{"compound": "TiF2Br2", "space_group": "#65", "method": "PBE+D3(BJ)", "lattice constant a [Å]": 3.910, "lattice constant b [Å]": 16.02, "lattice constant c [Å]": 3.905, "density [g/cm³]": 3.336, "mean distance to the nearest neighbour [Å]": 2.134, "shortest distance from Br to its first shell of neighbours [Å]": 2.405}
{"compound": "Li2PdH4", "space_group": "#139", "system": "(001) in-plane biaxial strain of -3%", "method": "HSE06@PBE", "remark": "doubtful: the step to a band edge, which was taken from another method's bands, may not hold here", "computed band gap [eV]": 2.06}
{"compound": "wurtzite InP", "method": "DFT (PBE)", "lowest optical phonon at the zone centre (negative if imaginary) [cm⁻¹]": 53.42}
{"compound": "La3FeAl2O9", "space_group": "#123", "method": "DFT (PBE)", "remark": "doubtful: the k-mesh, or the interpolation on it, may be too coarse", "largest spin moment on one atom [μB]": 2.242}
{"compound": "Cu3NbSe3S", "space_group": "#160", "method": "revPBE", "volume [Å³ per atom]": 23.9}
{"compound": "Ge2HfTiO6", "space_group": "#107", "method": "DFT (PBEsol)", "mean electron effective mass [electron masses]": 0.44}
{"compound": "PdNiGe2", "space_group": "#31", "system": "sheared by +1.8% between the [100] and [001] axes", "method": "PET-OMat-S (machine-learned potential)", "energy relative to the unstrained cell [meV/atom]": 0.870, "shear stress [GPa]": 1.020}
{"compound": "TaNbSe3", "space_group": "#11", "method": "PET-OMAD-S (machine-learned potential)", "bulk modulus [GPa]": 85}
{"compound": "NaAuTe", "space_group": "P63/mmc", "system": "+0.5% uniaxial strain along [0001]", "method": "DFT (PBE)", "mean transverse strain [%]": -0.031}
{"compound": "Ga7As3Sb4", "space_group": "#8", "method": "PET-OMAD-S (machine-learned potential)", "bulk modulus [GPa]": 53}
{"compound": "Ti2CoCu", "space_group": "#123", "method": "r2SCAN meta-GGA", "formation energy [eV per atom]": -0.16}
{"compound": "Th2InH4", "space_group": "#140", "method": "WC+SOC", "computed band gap [eV]": 0.00}
{"compound": "AlB5N3P3", "space_group": "#5", "method": "PBE+D3(BJ)", "mean electron effective mass [electron masses]": 0.53}
{"compound": "InSbSeTe2", "system": "ultrathin sheet, biaxial strain ε∥ = -0.5%", "method": "DFT (PBE)", "remark": "doubtful", "ionization potential [eV]": 5.35}
{"compound": "Pd", "space_group": "Fm-3m", "method": "DFT-LDA", "elastic constant C44 [GPa]": 92.51, "experimental value": "C44 71.73 GPa (fcc, single crystal, 300 K, adiabatic)"}
{"compound": "Nb3TaO8", "space_group": "#21", "system": "at 16 GPa", "method": "DFT (PBE)", "remark": "doubtful: the average over energy may be far from the value at the Fermi level itself, and can even change the other way", "density of states within about 0.4 eV of the Fermi level [states/eV per atom]": 0.178}
{"compound": "In8Te2Se3S3", "space_group": "#6", "system": "(001) in-plane biaxial strain of +0.5%", "method": "PBE+D3(BJ)", "longest distance from S to its first shell of neighbours [Å]": 2.576, "strain normal to the (001) plane [%]": -0.403}
{"compound": "MgB2I8", "space_group": "#164", "method": "PBEsol+D3", "hole mass (harmonic mean over directions) [m_e]": 0.853}
{"compound": "PAsO4", "space_group": "#62", "system": "(001) in-plane biaxial strain of -0.8%", "method": "PBE+D3(BJ)", "volume [Å³ per atom]": 12.9, "experimental value": "unstrained PAsO4 (Pnma): volume 12.71 Å³/atom (diffraction)"}
{"compound": "Mg3Cd2Zn3S8", "space_group": "#35", "system": "lattice fixed to that of Mg3Cd2Zn3Se8", "method": "DFT (PBEsol)", "hole mass (harmonic mean over directions) [m_e]": 0.453}
{"compound": "cubic antiperovskite Ca3NSb", "method": "MACE-MPA-0 (machine-learned potential)", "shear modulus (Hill average) [GPa]": 44.26, "Young's modulus (Hill average) [GPa]": 106.3, "elastic constant C11 [GPa]": 112.4, "elastic constant C12 [GPa]": 32.83, "elastic constant C44 [GPa]": 47.54, "Poisson's ratio (Hill average)": 0.201}
{"compound": "V3NiAl2B", "space_group": "#227", "method": "DFT (PBE)", "largest spin moment on one atom [μB]": 0.000}
{"compound": "thiospinel MnCr2S4", "method": "r2SCAN meta-GGA", "remark": "not the ground state", "mean electron effective mass [electron masses]": 0.58}
{"compound": "γ′-Fe4C", "system": "uniaxially strained by +1.5% along [111]", "method": "RPBE", "density of states within about 0.2 eV of the Fermi level [states/eV per atom]": 1.072, "spin polarisation near the Fermi level [%]": -67.52, "largest spin moment on one atom [μB]": 3.057}
{"compound": "Hf2ZrTiO8", "space_group": "#8", "system": "uniaxially strained by +1.5% along [001]", "method": "DFT (PBE)", "computed band gap [eV]": 2.85}
{"compound": "NbRhS4", "system": "sheet", "method": "DFT-LDA", "ionization potential [eV]": 5.97}
{"compound": "HfTiWSi6", "space_group": "#3", "method": "optB88-vdW", "computed band gap [eV]": 0.00}
{"compound": "TaNbMoSi6", "space_group": "#17", "system": "P2221 site ordering, fraction of unlike pairs = 100%", "method": "PET-OMat-S (machine-learned potential)", "formation energy [eV per atom]": -0.48}
{"compound": "W3MoSe8", "space_group": "#187", "method": "PBE+D3(BJ)", "volume [Å³ per atom]": 19.8}
{"compound": "MgSc6HfO12", "space_group": "#5", "system": "(001) in-plane biaxial strain of -0.5%", "method": "PW91", "mean electron effective mass [electron masses]": 0.80}
{"compound": "Ni8Ge3Si", "space_group": "Imm2", "system": "at 3 GPa", "method": "MACE-MPA-0 (machine-learned potential)", "volume [Å³ per atom]": 11.5}
{"compound": "Pd3Ag3Sn2", "space_group": "#25", "method": "DFT (PBE)", "remark": "doubtful: it includes the strain energy of another functional's geometry", "formation energy [eV per atom]": -0.22}